Simulation summary

- Ba₂RuPbS₆ (space group No. 123): GGA-PBEsol density of states within about 0.2 eV of the Fermi level 0.566 states/eV per atom, spin polarisation near the Fermi level -38.99 %, largest spin moment on one atom 1.725 μB
- CrRhAs (space group No. 189), spins parallel: r²SCAN density of states within about 0.2 eV of the Fermi level 0.477 states/eV per atom, spin polarisation near the Fermi level 48.55 %, largest spin moment on one atom 3.393 μB [experimental value: CrRhAs (P-62m): ordered moment = 2.21 μB (for Cr, 3.5 K, neutron powder diffraction)]
- TaMoNiAl (space group No. 216), -0.75% uniaxial strain along [001]: SOGGA density of states within about 0.2 eV of the Fermi level 0.501 states/eV per atom, mean Fermi velocity 2.404 10⁵ m/s, energy relative to the unstrained cell 0.521 meV/atom, uniaxial stress, positive in tension -1.460 GPa
- MnCo₃Al₂ (space group No. 123): PBEsol+SOC density of states within about 0.2 eV of the Fermi level 0.565 states/eV per atom, largest spin moment on one atom 2.599 μB, largest orbital moment on one atom, in size 0.026 μB
- La3Sn4Ge2 (space group C2/m): GGA-PBEsol density of states within about 0.2 eV of the Fermi level 0.531 states/eV per atom, shear modulus (Hill average) 29.38 GPa, Young's modulus (Hill average) 76.08 GPa, Poisson's ratio (Hill average) 0.295, longitudinal speed of sound in a polycrystal 3.761 km/s, transverse speed of sound in a polycrystal 2.029 km/s
- Fe₄Pt₃Ag₂ (space group No. 12): r²SCAN density of states within about 0.2 eV of the Fermi level 0.590 states/eV per atom, spin polarisation near the Fermi level -54.53 %, largest spin moment on one atom 3.179 μB
- BaAg2AlSe4 (space group I222): optB86b-vdW density of states within about 0.2 eV of the Fermi level 0.341 states/eV per atom
- Ba2ScMoO6 (space group C2/m), on the lattice of Ca2ScMoO6: GGA-PBEsol density of states within about 0.2 eV of the Fermi level 0.238 states/eV per atom